Simulation summary

ordered Hf₀.₅Ti₀.₅C (Pmmn) by PET-MAD-S 1.6 (machine-learned potential) => formation energy -1.06 eV per atom
D023 HfAl3 (I4/mmm), +1% biaxial strain in the (110) plane by r2SCAN => lattice constant a 3.986 Å, lattice constant c 17.23 Å, density 6.295 g/cm³, mean distance to the nearest neighbour 2.801 Å, shortest distance from Al to its first shell of neighbours 2.800 Å, longest distance from Al to its first shell of neighbours 3.005 Å; vs experiment: unstrained HfAl3 (I4/mmm): a = 3.988, c = 17.14 Å (powder X-ray diffraction), density = 6.31 g/cm³ (X-ray)